Computed values

With PET-OMAD-S (machine-learned potential), we obtain for monoclinic HfZrTiRuN₄ (P2/m) (+3% biaxial strain in the (001) plane) a volume per atom of 10.7 Å³/atom.

With LDA, we obtain for cubic CsPbCl₃ (Pm-3m) (on the lattice of CsPbBr3) a directional harmonic mean hole mass ⟨1/mh*⟩⁻¹ of 0.196 mₑ.

Calculations on cubic MgHfNi₄ (F-43m) (-3.6% biaxial strain in the (001) plane) with HSE06 yield a N(E) within ~0.2 eV of EF of 0.375 states/eV per atom.

Calculations on orthorhombic Ag₃PS₄ (Pmn2₁) with r²SCAN yield a volume per atom of 21.3 Å³/atom. Experiment gives Ag3PS4 (Pmn21) a volume of 21.32 Å³/atom (diffraction).

Calculations on trigonal SiSe₂ (P-3m1) with RPA@r²SCAN (remark: doubtful: it includes the strain energy of another functional's geometry) yield a ΔE relative to I-42d of 108.8 meV per atom.

With r²SCAN+D3(BJ), we obtain for S (Pnnm) (+2.4% biaxial strain in the (010) plane, other dimensions held) a mean nearest-neighbour distance of 2.051 angstrom, a shortest S nearest-neighbour distance of 2.050 angstrom and a d_max from S to its first coordination shell of 2.053 angstrom.

With MN15-L, we obtain for β-acetonitrile (C₂H₃N) (remark: doubtful) an effective mass of electrons of 1.50 mₑ.

Calculations on hexagonal SbF₃ (P6₃) (at 4 GPa) with HSE06+D3 yield a calculated minimum direct band gap of 6.103 eV.

With PET-OMat-S (machine-learned potential), we obtain for tetragonal Fe₂Co₉Cu (P4/mmm) a ΔEf of 0.05 eV atom⁻¹.

With r²SCAN+rVV10, we obtain for tetragonal Ti₅Fe₄Ni (P4/mmm) a calculated band gap Eg of 0.00 eV.

With r²SCAN+SOC, we obtain for orthorhombic NaAu₃ZrSe₂S₂ (Cmm2) a volume per atom of 25.2 Å³/atom.

Calculations on stibnite Sb₂S₃ (+1.5% biaxial strain in the (100) plane) with r²SCAN+D3(BJ) yield a volume per atom of 24.9 Å³/atom. Experimentally, unstrained Sb2S3 (Pnma) has a volume of 24.16 Å³/atom (diffraction).

With r²SCAN, we obtain for monoclinic Li₂CaY₃S₆ (C2/m) a volume per atom of 21.0 Å³/atom.

Calculations on trigonal Cd₂SnS₃ (P-3m1) with revTPSS yield a calculated band gap Eg of 0.18 eV.

Calculations on orthorhombic MgNiO₂ (Pmmm) with PBEsol yield a ΔEf of -1.79 eV atom⁻¹.

With WC, we obtain for tetragonal ScPt₂Hg (P4/mmm) a N(E) within ~0.2 eV of EF of 0.497 states/eV per atom and a mean Fermi velocity ⟨vF⟩ of 4.944 10⁵ m/s.